DFT results

hexagonal SrSi4O9 in P-6c2
functional: hybrid DFT (HSE06)
calculated energy gap: 6.3 eV

orthorhombic FeSeS in Pmn2_1, [010], [001] shear strain component = +0.75%
functional: DFT (r2SCAN)
remark: without LO-TO splitting
top zone-centre optical mode: 407 cm⁻¹

Y2TiIn2 in Immm, on the lattice of Y2ScIn2
functional: HSEsol
density of electronic states g(E) within roughly 0.2 eV on either side of the Fermi level: 0.418 states/eV per atom
spin polarisation of the electronic states near the Fermi level: 26.31 %
largest on-site spin moment: 1.536 Bohr magnetons

NiBi2 in C2/m, +2.4% uniaxial strain along [001]
functional: DFT (PBEsol)
volume: 23 Å³/atom

rhombohedral Ag2TeI6 in R-3
functional: rVV10
remark: without LO-TO splitting
top zone-centre optical mode: 139 cm⁻¹

monoclinic ScBiO3 in Cc, (100) plane strained biaxially by +1.5%
functional: DFT (PBEsol)
volume: 14 Å³/atom
observed: unstrained ScBiO3 (C2): volume 13.73 Å³/atom (diffraction)

rhombohedral BaIr2Ru in R3m
functional: DFT (r2SCAN)
mass density: 10.74 g/cm3
mean nearest-neighbour distance: 2.692 Å
cell parameter a: 4.424 Å
c: 17.05 Å
average Ru-site bond length (6 nearest neighbors): 2.584 Å

Gd2S3-type Sc2O3 in Pnma
functional: SevenNet-0+D3(BJ) (machine-learned potential)
volume: 10 Å³/atom
observed: Sc2O3 (Ia-3): volume 11.96 Å³/atom (diffraction)

tetragonal Zr2Si3C5 in I-4m2
functional: DFT (r2SCAN)
density of electronic states g(E) within roughly 0.2 eV on either side of the Fermi level: 0.081 states/eV per atom

trigonal BaCo2F6 in P-31m
functional: PBEsol+U
largest on-site spin moment: 2.773 Bohr magnetons

rhombohedral InSc3O6 in R-3
functional: DFT (r2SCAN)
remark: doubtful
conduction-band effective mass: 1.11 m0

monoclinic AgMgBi in C2/m
functional: DFT (r2SCAN)
average Mg-site bond length (8 nearest neighbors): 3.008 Å

trigonal CdBeSSe in P3m1
functional: DFT (r2SCAN)
remark: without LO-TO splitting
top zone-centre optical mode: 620 cm⁻¹

LiRhO2 in R3m
functional: DFT (r2SCAN)
mass density: 5.967 g/cm3
mean nearest-neighbour distance: 2.079 Å
cell parameter a: 3.022 Å
c: 14.97 Å
average Li-site bond length (7 nearest neighbors): 2.294 Å

tetragonal CrNi3Zn2 in P4/mmm
functional: rev-vdW-DF2
volume: 11 Å³/atom

LiNiH3 in Pm-3m
functional: hybrid DFT (HSE06)
remark: without LO-TO splitting
top zone-centre optical mode: 1717 cm⁻¹

orthorhombic La2NiSi3 in Pmm2
functional: PBEsol+DMFT
largest persistent d-electron local moment in the paramagnet: 0.057 Bohr magnetons
maximum equal-time d-shell moment: 0.982 Bohr magnetons
quasiparticle mass enhancement factor m*/m_b: 1.069

rhombohedral H4SnNBr3 in R3
functional: sX-LDA
calculated lowest direct bandgap: 1.695 eV
hole eff. mass (directional harmonic avg.): 0.201 m0

LaPt4Al3 in R-3m
functional: DFT (PBEsol)
density of electronic states g(E) within roughly 0.2 eV on either side of the Fermi level: 0.288 states/eV per atom

rhombohedral InB2AlSb4 in R3m
functional: DFT (r2SCAN)
density of electronic states g(E) within roughly 0.2 eV on either side of the Fermi level: 0.096 states/eV per atom

monoclinic Pb4SSe2Te in P2/m
functional: HISS
calculated energy gap: 0.7 eV

cubic wolfram in Im-3m, +2.25% [110] uniaxial strain
functional: DFT (PBEsol)
remark: doubtful
total energy per atom referenced to zero strain: 8.951 meV/atom

hexagonal V4AuAlC2 in P-6m2
functional: hybrid DFT (HSE06)
density of electronic states g(E) within roughly 0.2 eV on either side of the Fermi level: 0.368 states/eV per atom

tetragonal Ti2Ag in I4/mmm, -1.5% [001] uniaxial strain
functional: DFT (r2SCAN)
calculated energy gap: 0.0 eV

rhombohedral Cd5SSe3Te in R3m, -1.2% [11-20] uniaxial strain
functional: PET-MAD-S 1.6 (machine-learned potential)
remark: without LO-TO splitting
top zone-centre optical mode: 273 cm⁻¹

ω-zirconium
functional: DFT (PBEsol)
bulk resistivity at room temperature: 40 μΩ·cm
observed: Zr (α, hcp, P63/mmc): resistivity 41 μΩ cm (298 K)

monoclinic Y2SbSe in C2/m
functional: MS-PBEl
density of electronic states g(E) within roughly 0.4 eV on either side of the Fermi level: 0.374 states/eV per atom

trigonal Sn2ZrS3Te3 in P3m1
functional: hybrid DFT (HSE06)
remark: doubtful: it includes the strain energy of another functional's geometry
enthalpy of formation: -0.6 eV per atom

rhombohedral WSSe in R3m, (0001) in-plane biaxial strain of +1.5%, no out-of-plane cell relaxation
functional: GFN1-xTB (tight binding)
remark: doubtful: it relaxed to a cell whose proportions differ from the given one's by over 8%
calculated energy gap: 1.4 eV
observed: WSSe (R3m): optical gap 1.77 eV (film, 1 layer, 295 K, micro-photoluminescence peak)

tetragonal MgFeNi2C in P4/mmm
functional: DFT (PBEsol)
density of electronic states g(E) within roughly 0.2 eV on either side of the Fermi level: 0.509 states/eV per atom
spin polarisation of the electronic states near the Fermi level: -15.09 %
largest on-site spin moment: 0.351 Bohr magnetons

orthorhombic Au4CuSi in Cmmm
functional: optB86b-vdW
density of electronic states g(E) within roughly 0.2 eV on either side of the Fermi level: 0.307 states/eV per atom

rhombohedral NaLuPo2 in R-3m, +0.8% [11-20] uniaxial strain
functional: DFT (PBEsol)
remark: doubtful
ε(0): 18